Ba2CaRuSb3 [P1], compare: mixture; LDA; V$_{LDA}$ 30.50 Å³/atom; LDA formation energy -0.821 eV atom⁻¹
Ag4PtSe3 [P21/c], compare: mixture; LDA; V$_{LDA}$ 18.55 Å³/atom; LDA formation energy -0.089 eV atom⁻¹
pyrite-type OsTe$_{2}$, compare: structure; LDA; V$_{LDA}$ 21.43 Å³/atom; LDA formation energy -0.109 eV atom⁻¹ [experimental value: volume 21.81 Å³/atom (diffraction)]
MnNi$_{2}$ [I4/mmm, no. 139], compare: mixture; LDA; V$_{LDA}$ 10.25 Å³/atom; LDA formation energy -0.015 eV atom⁻¹; largest atomic magnetic moment in the local density approximation 2.17 μ_B